Computed values

At the PET-OMAD-S (machine-learned potential) level, B1 AgCl (remark: without LO-TO splitting) shows a highest zone-center phonon of 117 cm-1. As measured, AgCl (Fm-3m) has a highest zone-centre phonon of 105 cm⁻¹ (290 K, far-infrared reflection).

According to DFT-PBEsol, GaAlAsSb (R3m, no. 160) has a formation energy of -0.18 eV/atom.